Relaxed structures from a DFT study of Ni on Ta's site in LiTaO3 (R3c)

They can include metastable forms and reference structures, such as a clean host or a free molecule. Learned potentials proposed many of the starting structures, and made any amorphous part.

A periodic cell (Li38NiO114Ta37, charge -1), relaxed in r2SCAN:
190
Lattice="7.706 10.3812 4.6005 12.8434 -1.483 -4.6005 -5.1374 11.8642 -4.6005" pbc="T T T"
Li 7.705 10.386 -9.039
O 8.293 8.978 -7.44
O 6.195 10.578 -7.44
O 8.628 11.593 -7.443
Li 5.217 8.936 -6.834
Li 10.204 8.946 -6.834
Li 7.699 13.264 -6.838
Ni 7.706 10.383 -6.27
Ta 10.281 5.917 -6.193
Ta 2.552 10.382 -6.193
Ta 10.284 14.842 -6.192
O 12.201 3.014 -5.231
O 9.274 4.603 -5.23
O 6.787 5.727 -5.237
O 11.93 5.723 -5.236
O 9.638 7.445 -5.231
O 4.517 7.472 -5.243
O 1.56 9.054 -5.235
O 11.823 9.076 -5.243
O 6.753 9.162 -5.186
O -0.922 10.176 -5.231
O 4.196 10.18 -5.23
O 9.238 10.17 -5.184
O 7.122 11.82 -5.187
O 1.919 11.915 -5.231
O 12.199 11.916 -5.237
O 4.134 13.506 -5.238
O 9.286 13.525 -5.227
O 6.779 14.601 -5.243
O 11.929 14.63 -5.231
O 9.631 16.371 -5.237
O 11.842 17.959 -5.229
Li 7.717 7.452 -4.665
Li 5.168 11.833 -4.72
Li 10.24 11.859 -4.652
Li 10.274 2.958 -4.574
Li 2.581 7.418 -4.578
Li 12.836 7.424 -4.579
Li -0.007 11.87 -4.573
Li 7.704 16.303 -4.579
Li 12.853 16.318 -4.573
Ta 12.851 4.441 -3.893
Ta 7.7 4.466 -3.879
Ta -0.012 8.898 -3.892
Ta 5.169 8.916 -3.931
Ta 10.244 8.917 -3.933
Ta 2.585 13.343 -3.879
Ta 7.703 13.315 -3.931
Ta 12.832 13.336 -3.879
Ta 10.278 17.807 -3.892
Ta 10.307 -0.023 -3.845
Ta -2.607 13.331 -3.843
Ta 15.416 17.839 -3.843
Li 7.71 10.383 -3.609
O 8.636 -0.207 -2.917
O 5.775 1.531 -2.927
O 10.925 1.537 -2.925
O 3.565 3.122 -2.923
O 8.707 3.126 -2.933
O 13.841 3.12 -2.926
O 6.054 4.239 -2.931
O 11.196 4.249 -2.931
O 3.214 5.976 -2.936
O 8.346 5.976 -2.92
O 13.483 5.981 -2.934
O 1.004 7.58 -2.932
O 6.148 7.582 -2.944
O 11.268 7.595 -2.941
O -1.653 8.702 -2.927
O 3.51 8.692 -2.943
O 8.62 8.685 -2.932
O 13.768 8.696 -2.935
O 0.649 10.428 -2.931
O 5.781 10.437 -2.929
O 10.909 10.435 -2.946
O 16.064 10.428 -2.924
O -1.565 12.018 -2.924
O 3.567 12.033 -2.914
O 8.719 12.024 -2.933
O 13.853 12.025 -2.93
O 0.92 13.144 -2.934
O 6.062 13.136 -2.939
O 11.202 13.141 -2.921
O 16.337 13.137 -2.926
O -1.931 14.874 -2.919
O 3.211 14.886 -2.932
O 8.34 14.864 -2.944
O 13.49 14.879 -2.934
O 1.005 16.481 -2.925
O 6.135 16.476 -2.934
O 11.272 16.472 -2.929
O 16.412 16.483 -2.918
O 3.488 17.599 -2.924
O 8.629 17.588 -2.933
O 13.757 17.593 -2.926
O 10.929 19.328 -2.928
Li 7.703 1.483 -2.272
Li 0.003 5.929 -2.275
Li 5.145 5.935 -2.28
Li 15.412 5.937 -2.274
Li 10.268 5.95 -2.282
Li 2.586 10.378 -2.281
Li 12.835 10.387 -2.281
Li 0 14.833 -2.274
Li 5.135 14.822 -2.278
Li 10.262 14.816 -2.282
Li 15.413 14.829 -2.273
Li 7.7 19.278 -2.274
Ta -0.004 2.949 -1.582
Ta 5.131 2.955 -1.572
Ta 10.266 2.976 -1.599
Ta 2.58 7.424 -1.603
Ta 12.831 7.421 -1.603
Ta 17.999 7.42 -1.581
Ta 7.695 7.463 -1.593
Ta 5.185 11.85 -1.597
Ta 10.238 11.831 -1.593
Ta 0.011 11.869 -1.598
Ta 15.426 11.864 -1.572
Ta 2.563 16.326 -1.572
Ta 7.708 16.301 -1.602
Ta 12.841 16.303 -1.598
Ta 5.124 20.776 -1.582
O 1.918 0.053 -0.609
O 4.12 1.65 -0.607
O 1.626 2.75 -0.585
O 6.782 2.762 -0.629
O 4.492 4.499 -0.629
O 9.629 4.498 -0.628
O 1.575 6.099 -0.63
O 6.699 6.101 -0.638
O 11.835 6.097 -0.632
O 4.219 7.216 -0.629
O 9.346 7.211 -0.631
O 14.482 7.214 -0.632
O 7.036 8.914 -0.554
O 12.194 8.947 -0.63
O 17.357 8.934 -0.586
O 1.932 8.95 -0.634
O 4.14 10.55 -0.63
O 9.313 10.535 -0.554
O 14.411 10.541 -0.627
O 19.549 10.533 -0.606
O 17.063 11.643 -0.609
O 1.647 11.661 -0.627
O 6.77 11.698 -0.554
O 11.919 11.652 -0.64
O 4.504 13.397 -0.639
O 9.633 13.389 -0.632
O 14.769 13.394 -0.63
O 1.569 14.994 -0.628
O 6.708 14.987 -0.628
O 11.842 14.99 -0.627
O 4.218 16.11 -0.629
O 9.353 16.101 -0.633
O 7.063 17.836 -0.632
O 1.938 17.856 -0.61
O 4.137 19.466 -0.584
O 1.655 20.563 -0.606
Li 2.574 4.444 0.031
Li 7.701 4.455 0.024
Li 5.125 8.904 0.045
Li 10.277 8.885 0.045
Li 15.415 8.904 0.03
Li 2.579 13.349 0.023
Li 12.841 13.34 0.024
Li 7.717 13.356 0.045
Li 5.131 17.796 0.031
Ta 5.15 5.938 0.702
Ta 10.266 5.94 0.711
Ta 2.579 10.385 0.711
Ta 7.704 10.382 0.689
Ta 12.831 10.392 0.701
Ta 5.134 14.815 0.701
Ta 10.272 14.82 0.711
O 3.493 5.729 1.662
O 5.783 7.458 1.688
O 10.91 7.466 1.678
O 3.577 9.067 1.68
O 8.707 9.064 1.697
O 13.843 9.062 1.663
O 6.062 10.176 1.696
O 11.2 10.18 1.687
O 8.348 11.91 1.695
O 6.135 13.511 1.689
O 8.63 14.617 1.679
O 5.781 16.36 1.661
Li 7.708 7.421 2.349
Li 5.141 11.86 2.349
Li 10.268 11.863 2.349

A periodic cell (Li38NiO114Ta37, charge +1), relaxed in r2SCAN:
190
Lattice="7.706 10.3812 4.6005 12.8434 -1.483 -4.6005 -5.1374 11.8642 -4.6005" pbc="T T T"
Li 7.708 10.401 -9.164
O 8.332 9.085 -7.55
O 8.583 11.714 -7.557
O 6.157 10.554 -7.541
Li 5.102 8.929 -6.971
Li 10.244 8.871 -6.946
Li 7.665 13.322 -6.864
Ni 7.667 10.532 -6.473
Ta 10.283 5.916 -6.184
Ta 2.587 10.384 -6.186
Ta 10.283 14.835 -6.183
O 7.065 11.963 -5.381
O 4.31 10.151 -5.262
O 12.194 3.03 -5.225
O 9.274 4.606 -5.225
O 6.816 5.728 -5.229
O 11.936 5.737 -5.223
O 4.642 7.55 -5.234
O 9.641 7.453 -5.198
O 1.608 9.065 -5.2
O 11.692 9.139 -5.247
O -0.906 10.176 -5.231
O 1.949 11.9 -5.216
O 12.195 11.949 -5.226
O 4.129 13.508 -5.213
O 9.311 13.512 -5.211
O 6.778 14.634 -5.244
O 11.933 14.65 -5.22
O 9.642 16.376 -5.224
O 11.852 17.962 -5.216
O 7.387 9.314 -5.113
O 8.662 9.97 -5.025
Li 5.199 11.841 -4.67
Li 10.268 2.965 -4.571
Li 2.557 7.385 -4.599
Li 12.85 7.429 -4.588
Li 0.01 11.863 -4.584
Li 7.714 16.283 -4.561
Li 12.872 16.339 -4.577
Li 7.766 7.326 -4.527
Li 10.355 12.025 -4.429
Ta 7.681 13.273 -3.97
Ta 10.286 0.027 -3.89
Ta 7.701 4.437 -3.871
Ta 12.813 4.441 -3.854
Ta -0.002 8.886 -3.895
Ta -2.594 13.369 -3.89
Ta 2.572 13.354 -3.87
Ta 12.865 13.373 -3.887
Ta 10.286 17.78 -3.872
Ta 15.428 17.88 -3.857
Ta 10.299 8.79 -3.822
Ta 5.028 8.932 -3.802
O 6.17 7.631 -2.975
O 10.857 10.443 -3.006
O 6.038 13.104 -2.974
O 8.308 14.851 -2.962
O 8.643 -0.206 -2.916
O 5.769 1.531 -2.93
O 10.904 1.564 -2.949
O 3.57 3.137 -2.932
O 8.697 3.116 -2.918
O 13.827 3.133 -2.901
O 6.053 4.246 -2.922
O 11.168 4.262 -2.918
O 3.214 6.023 -2.95
O 8.338 5.979 -2.922
O 13.487 5.974 -2.906
O 11.269 7.525 -2.894
O 1.01 7.578 -2.914
O -1.642 8.687 -2.928
O 3.456 8.748 -2.891
O 13.731 8.679 -2.941
O 0.6 10.432 -2.909
O 5.793 10.439 -2.926
O 16.04 10.432 -2.931
O -1.628 12.04 -2.905
O 3.537 12.017 -2.904
O 8.715 12.035 -2.937
O 13.846 12.036 -2.928
O 0.894 13.14 -2.932
O 11.21 13.148 -2.928
O 16.33 13.144 -2.926
O -1.925 14.9 -2.937
O 3.198 14.886 -2.917
O 13.511 14.912 -2.924
O 1.002 16.497 -2.915
O 6.125 16.471 -2.917
O 11.296 16.49 -2.895
O 16.42 16.542 -2.898
O 3.485 17.606 -2.913
O 8.633 17.582 -2.933
O 13.781 17.645 -2.912
O 10.922 19.328 -2.923
O 8.664 8.666 -2.844
Li 7.696 1.477 -2.262
Li -0.018 5.933 -2.27
Li 5.139 5.945 -2.282
Li 15.423 5.925 -2.267
Li 7.714 10.38 -2.302
Li 12.825 10.385 -2.293
Li 5.135 14.819 -2.291
Li 10.253 14.825 -2.295
Li 0.002 14.852 -2.278
Li 15.437 14.852 -2.27
Li 7.711 19.266 -2.264
Li 10.246 5.901 -2.216
Li 2.502 10.419 -2.216
Ta -0.008 2.983 -1.593
Ta 5.127 2.971 -1.576
Ta 10.258 2.969 -1.57
Ta 7.698 7.418 -1.56
Ta 17.98 7.423 -1.582
Ta -0.032 11.898 -1.604
Ta 5.131 11.876 -1.593
Ta 10.265 11.864 -1.582
Ta 15.405 11.873 -1.584
Ta 7.709 16.27 -1.616
Ta 12.885 16.319 -1.585
Ta 2.569 16.355 -1.567
Ta 5.148 20.787 -1.587
Ta 2.527 7.375 -1.542
Ta 12.891 7.398 -1.546
O 11.925 11.631 -0.656
O 9.365 16.086 -0.656
O 1.931 0.076 -0.648
O 4.127 1.648 -0.614
O 6.774 2.75 -0.623
O 1.638 2.779 -0.627
O 4.481 4.499 -0.623
O 9.621 4.505 -0.621
O 1.568 6.064 -0.598
O 6.68 6.082 -0.641
O 11.852 6.094 -0.603
O 4.213 7.22 -0.642
O 9.345 7.201 -0.608
O 14.522 7.229 -0.61
O 1.912 8.935 -0.619
O 7.045 8.943 -0.609
O 12.202 8.935 -0.627
O 17.345 8.947 -0.606
O 9.266 10.547 -0.628
O 14.418 10.537 -0.621
O 4.109 10.557 -0.626
O 19.541 10.56 -0.643
O 1.587 11.638 -0.617
O 6.773 11.661 -0.629
O 17.056 11.661 -0.635
O 4.488 13.409 -0.638
O 9.651 13.4 -0.626
O 14.758 13.396 -0.622
O 1.571 15.009 -0.62
O 6.698 14.983 -0.626
O 11.865 15.042 -0.603
O 4.217 16.126 -0.619
O 7.094 17.835 -0.635
O 1.947 17.879 -0.597
O 4.149 19.486 -0.588
O 1.653 20.57 -0.642
Li 7.694 4.446 0.039
Li 5.122 8.911 0.043
Li 10.272 8.9 0.038
Li 2.556 13.344 0.021
Li 7.706 13.346 0.019
Li 12.832 13.345 0.032
Li 5.149 17.815 0.023
Li 2.57 4.437 0.055
Li 15.438 8.91 0.051
Ta 5.13 5.94 0.715
Ta 10.275 5.938 0.731
Ta 2.558 10.381 0.722
Ta 7.696 10.389 0.72
Ta 12.857 10.378 0.711
Ta 5.127 14.836 0.708
Ta 10.274 14.847 0.716
O 3.48 5.736 1.667
O 5.771 7.475 1.667
O 10.916 7.467 1.685
O 3.559 9.064 1.683
O 8.71 9.073 1.677
O 13.867 9.063 1.692
O 6.048 10.189 1.675
O 11.203 10.178 1.664
O 8.345 11.93 1.663
O 6.137 13.523 1.67
O 8.63 14.648 1.671
O 5.772 16.369 1.675
Li 7.696 7.439 2.346
Li 5.131 11.877 2.325
Li 10.268 11.869 2.321

A periodic cell (Li38NiO114Ta37, charge +3), relaxed in r2SCAN with forces of up to 0.10 eV/Å left:
190
Lattice="7.706 10.3812 4.6005 12.8434 -1.483 -4.6005 -5.1374 11.8642 -4.6005" pbc="T T T"
O 8.501 11.751 -7.717
O 8.37 9.039 -7.574
O 6.192 10.464 -7.593
Li 5.056 8.894 -6.985
Li 7.71 13.418 -6.95
Li 10.268 8.854 -6.931
Ni 7.755 10.486 -6.717
Ta 10.253 5.943 -6.177
Ta 2.578 10.354 -6.181
Ta 10.291 14.812 -6.183
O 6.777 14.466 -5.26
O 12.16 3.014 -5.205
O 9.268 4.613 -5.206
O 6.802 5.713 -5.202
O 11.897 5.748 -5.191
O 4.599 7.534 -5.213
O 9.588 7.507 -5.229
O 1.588 9.06 -5.175
O 11.697 9.123 -5.237
O 4.306 10.126 -5.248
O -0.912 10.174 -5.219
O 9.018 10.359 -5.228
O 7.124 11.583 -5.228
O 1.946 11.889 -5.21
O 12.175 11.942 -5.203
O 4.11 13.463 -5.194
O 9.245 13.496 -5.216
O 11.917 14.633 -5.204
O 9.628 16.354 -5.217
O 11.828 17.948 -5.206
O 7.664 10.364 -4.67
Li 10.245 2.949 -4.601
Li 2.495 7.361 -4.582
Li 12.844 7.431 -4.573
Li 0.039 11.833 -4.611
Li 12.82 16.317 -4.572
Li 5.062 11.828 -4.493
Li 10.282 11.959 -4.469
Li 7.797 7.232 -4.398
Ta -2.524 13.343 -3.96
Ta 10.269 0.005 -3.921
Ta 7.703 4.419 -3.879
Ta 12.792 4.447 -3.879
Ta -0.008 8.911 -3.853
Ta 2.537 13.344 -3.864
Ta 12.847 13.364 -3.861
Ta 10.239 17.756 -3.853
Ta 15.382 17.805 -3.916
Ta 10.305 8.802 -3.821
Ta 4.929 8.897 -3.769
Ta 7.769 13.469 -3.808
O 6.155 7.639 -3.002
O 10.856 10.426 -2.961
O 6.077 13.1 -2.963
O 8.665 -0.242 -2.901
O 5.769 1.529 -2.919
O 10.926 1.483 -2.906
O 3.564 3.133 -2.911
O 8.71 3.083 -2.917
O 13.807 3.168 -2.857
O 6.054 4.239 -2.911
O 13.455 5.948 -2.865
O 3.2 6.023 -2.923
O 8.334 5.959 -2.915
O 11.251 7.531 -2.89
O 0.976 7.573 -2.889
O -1.654 8.697 -2.898
O 8.602 8.678 -2.949
O 13.719 8.675 -2.925
O 5.744 10.421 -2.945
O 16.036 10.419 -2.916
O 0.591 10.454 -2.893
O -1.671 12.039 -2.87
O 3.544 12.023 -2.905
O 13.839 12.026 -2.912
O 8.706 12.054 -2.917
O 0.869 13.136 -2.921
O 11.203 13.145 -2.903
O 16.326 13.129 -2.913
O -1.962 14.874 -2.924
O 3.189 14.867 -2.901
O 13.496 14.903 -2.905
O 0.995 16.486 -2.919
O 6.112 16.45 -2.87
O 11.285 16.485 -2.879
O 16.404 16.529 -2.903
O 3.483 17.584 -2.922
O 13.78 17.642 -2.884
O 10.896 19.314 -2.918
O 11.203 4.221 -2.838
O 3.37 8.756 -2.845
O 8.409 14.887 -2.839
O 8.631 17.625 -2.847
Li 7.672 1.429 -2.255
Li -0.049 5.929 -2.309
Li 15.406 5.904 -2.261
Li 5.136 5.953 -2.277
Li 7.686 10.388 -2.265
Li 12.812 10.391 -2.27
Li 5.125 14.807 -2.261
Li 15.422 14.829 -2.276
Li 0 14.852 -2.254
Li 7.703 19.308 -2.251
Li 10.246 5.889 -2.192
Li 2.482 10.448 -2.179
Li 10.32 14.841 -2.186
Ta 10.213 2.908 -1.574
Ta -0.023 2.98 -1.593
Ta 5.142 2.99 -1.596
Ta 7.697 7.418 -1.56
Ta 17.955 7.39 -1.577
Ta -0.044 11.906 -1.573
Ta 5.124 11.87 -1.572
Ta 10.258 11.862 -1.563
Ta 15.393 11.852 -1.586
Ta 2.566 16.319 -1.582
Ta 12.87 16.316 -1.57
Ta 7.675 16.362 -1.557
Ta 5.149 20.752 -1.592
Ta 2.5 7.364 -1.516
Ta 12.878 7.424 -1.539
Li 12.814 4.412 -0.787
O 1.941 0.064 -0.669
O 6.661 6.096 -0.654
O 19.511 10.541 -0.672
O 1.648 20.548 -0.655
O 4.14 1.631 -0.614
O 6.774 2.747 -0.615
O 1.621 2.779 -0.606
O 9.648 4.447 -0.592
O 4.474 4.487 -0.615
O 1.54 6.04 -0.583
O 11.824 6.092 -0.624
O 4.186 7.214 -0.623
O 9.332 7.182 -0.622
O 14.494 7.211 -0.588
O 1.883 8.924 -0.585
O 7.046 8.946 -0.623
O 12.185 8.941 -0.611
O 17.328 8.92 -0.596
O 9.258 10.541 -0.621
O 14.409 10.528 -0.614
O 4.096 10.553 -0.615
O 1.578 11.638 -0.602
O 6.768 11.648 -0.628
O 11.919 11.635 -0.633
O 17.049 11.642 -0.605
O 4.491 13.407 -0.637
O 9.646 13.397 -0.596
O 14.76 13.383 -0.61
O 1.552 15.004 -0.613
O 6.692 15.003 -0.606
O 11.84 15.037 -0.593
O 4.195 16.12 -0.604
O 9.329 16.105 -0.591
O 1.916 17.862 -0.598
O 7.04 17.864 -0.584
O 4.142 19.462 -0.591
Li 7.697 4.458 0.048
Li 10.259 8.89 0.045
Li 2.557 13.349 0.032
Li 12.817 13.339 0.021
Li 7.691 13.35 0.024
Li 2.566 4.433 0.06
Li 5.124 8.901 0.056
Li 15.423 8.881 0.067
Li 5.118 17.813 0.051
Ta 5.12 5.93 0.718
Ta 10.296 5.902 0.742
Ta 2.55 10.367 0.735
Ta 7.688 10.379 0.73
Ta 12.848 10.378 0.722
Ta 5.126 14.844 0.718
Ta 10.259 14.847 0.739
O 3.474 5.709 1.683
O 5.761 7.463 1.667
O 10.92 7.45 1.683
O 3.543 9.049 1.693
O 8.708 9.06 1.678
O 13.867 9.071 1.709
O 6.042 10.168 1.676
O 11.201 10.161 1.67
O 8.333 11.92 1.677
O 6.133 13.522 1.672
O 8.616 14.64 1.698
O 5.747 16.378 1.699
Li 7.692 7.426 2.286
Li 10.26 11.842 2.255
Li 5.142 11.861 2.295
Li 7.707 10.4 4.431

A periodic cell (Li38NiO114Ta37, charge -2, atomic moments summing to 1 μB), relaxed in r2SCAN:
190
Lattice="7.706 10.3812 4.6005 12.8434 -1.483 -4.6005 -5.1374 11.8642 -4.6005" pbc="T T T"
Li 7.715 10.344 -9.005
O 8.371 8.898 -7.544
O 6.19 10.565 -7.455
O 8.639 11.598 -7.445
Li 5.238 8.928 -6.833
Li 10.193 8.941 -6.849
Li 7.697 13.245 -6.799
Ni 7.704 10.374 -6.271
Ta 10.273 5.915 -6.193
Ta 2.557 10.381 -6.192
Ta 10.274 14.836 -6.183
O 12.201 3.008 -5.226
O 9.273 4.598 -5.223
O 6.784 5.726 -5.234
O 11.926 5.717 -5.235
O 9.632 7.437 -5.226
O 4.507 7.468 -5.237
O 1.562 9.058 -5.232
O 6.731 9.147 -5.164
O 11.829 9.065 -5.237
O -0.928 10.175 -5.228
O 4.191 10.185 -5.217
O 9.249 10.158 -5.16
O 1.917 11.918 -5.233
O 12.191 11.906 -5.234
O 4.137 13.513 -5.232
O 9.279 13.539 -5.207
O 11.926 14.625 -5.229
O 6.777 14.66 -5.219
O 9.632 16.377 -5.235
O 11.839 17.96 -5.226
O 7.065 11.938 -5.108
Li 7.712 7.457 -4.664
Li 5.156 11.846 -4.667
Li 10.274 2.954 -4.565
Li 2.582 7.424 -4.567
Li 12.829 7.418 -4.573
Li -0.011 11.866 -4.57
Li 10.221 11.861 -4.646
Li 7.713 16.319 -4.557
Li 12.846 16.316 -4.571
Ta 12.853 4.44 -3.894
Ta 7.7 4.463 -3.875
Ta -0.019 8.883 -3.898
Ta 5.187 8.915 -3.934
Ta 10.233 8.936 -3.939
Ta 2.58 13.341 -3.88
Ta 7.656 13.308 -3.923
Ta 12.829 13.331 -3.879
Ta 10.27 17.816 -3.891
Ta 15.434 17.808 -3.856
Ta 10.316 -0.033 -3.834
Ta -2.618 13.328 -3.838
Li 7.701 10.409 -3.64
O 8.636 -0.205 -2.916
O 5.778 1.531 -2.927
O 10.928 1.534 -2.912
O 3.567 3.119 -2.923
O 8.706 3.128 -2.929
O 13.837 3.117 -2.92
O 6.052 4.24 -2.929
O 11.194 4.25 -2.935
O 3.217 5.973 -2.926
O 8.342 5.977 -2.917
O 13.486 5.978 -2.932
O 1.001 7.575 -2.928
O 6.135 7.576 -2.921
O 11.272 7.593 -2.938
O -1.656 8.692 -2.925
O 3.504 8.686 -2.935
O 8.617 8.682 -2.927
O 13.766 8.698 -2.931
O 0.645 10.422 -2.932
O 5.775 10.449 -2.924
O 10.912 10.433 -2.927
O 16.06 10.426 -2.918
O -1.562 12.017 -2.924
O 3.568 12.033 -2.914
O 8.715 12.042 -2.915
O 13.85 12.021 -2.926
O 0.92 13.142 -2.932
O 11.2 13.14 -2.916
O 16.332 13.139 -2.916
O 6.05 13.187 -2.86
O -1.934 14.874 -2.915
O 3.213 14.88 -2.938
O 8.345 14.915 -2.926
O 13.485 14.871 -2.932
O 16.417 16.434 -2.929
O 0.998 16.462 -2.936
O 6.125 16.489 -2.917
O 11.268 16.477 -2.928
O 3.481 17.588 -2.933
O 8.627 17.611 -2.927
O 13.762 17.582 -2.923
O 10.935 19.333 -2.926
Li 7.707 1.484 -2.272
Li 0.004 5.925 -2.27
Li 5.143 5.932 -2.27
Li 15.412 5.934 -2.269
Li 10.267 5.954 -2.284
Li 2.585 10.374 -2.282
Li 12.834 10.387 -2.272
Li -0.008 14.825 -2.272
Li 5.123 14.843 -2.25
Li 10.257 14.822 -2.282
Li 15.405 14.819 -2.266
Li 7.695 19.283 -2.269
Ta -0.002 2.944 -1.577
Ta 5.127 2.949 -1.571
Ta 10.277 2.98 -1.59
Ta 2.584 7.432 -1.606
Ta 12.817 7.422 -1.609
Ta 17.999 7.417 -1.577
Ta 7.692 7.463 -1.591
Ta 10.231 11.834 -1.592
Ta 0.006 11.858 -1.598
Ta 5.182 11.858 -1.586
Ta 15.428 11.862 -1.565
Ta 2.555 16.312 -1.577
Ta 7.72 16.281 -1.609
Ta 12.841 16.312 -1.601
Ta 5.116 20.76 -1.579
O 1.917 0.04 -0.605
O 4.125 1.645 -0.612
O 1.635 2.749 -0.591
O 6.783 2.761 -0.629
O 4.488 4.497 -0.631
O 9.62 4.507 -0.633
O 1.573 6.098 -0.63
O 6.699 6.098 -0.632
O 11.834 6.094 -0.631
O 4.216 7.213 -0.623
O 9.343 7.216 -0.628
O 14.478 7.216 -0.632
O 1.924 8.949 -0.628
O 12.192 8.948 -0.627
O 17.355 8.936 -0.589
O 4.135 10.547 -0.623
O 14.408 10.54 -0.624
O 19.553 10.531 -0.601
O 17.063 11.645 -0.607
O 1.646 11.659 -0.626
O 11.915 11.654 -0.632
O 4.485 13.388 -0.61
O 9.631 13.392 -0.624
O 14.765 13.393 -0.626
O 1.564 14.977 -0.631
O 6.705 14.993 -0.61
O 11.84 14.991 -0.627
O 4.213 16.095 -0.629
O 9.357 16.111 -0.615
O 1.911 17.828 -0.641
O 7.067 17.843 -0.633
O 4.139 19.411 -0.636
O 1.651 20.541 -0.618
O 7.032 8.914 -0.549
O 9.31 10.536 -0.55
O 6.765 11.696 -0.543
Li 2.572 4.444 0.035
Li 7.699 4.454 0.022
Li 10.275 8.886 0.047
Li 15.413 8.906 0.031
Li 2.569 13.344 0.037
Li 12.838 13.342 0.025
Li 5.141 17.775 0.024
Li 5.12 8.901 0.05
Li 7.715 13.357 0.051
Ta 5.145 5.931 0.705
Ta 10.262 5.939 0.711
Ta 2.578 10.383 0.712
Ta 7.702 10.38 0.693
Ta 12.825 10.391 0.705
Ta 5.132 14.812 0.71
Ta 10.274 14.823 0.712
O 3.49 5.726 1.664
O 5.777 7.455 1.684
O 10.913 7.472 1.665
O 3.574 9.062 1.68
O 8.702 9.06 1.696
O 13.842 9.062 1.665
O 6.059 10.176 1.699
O 11.197 10.176 1.689
O 8.349 11.906 1.699
O 6.134 13.505 1.695
O 8.631 14.613 1.683
O 5.787 16.35 1.669
Li 7.702 7.408 2.342
Li 5.137 11.858 2.358
Li 10.271 11.858 2.354
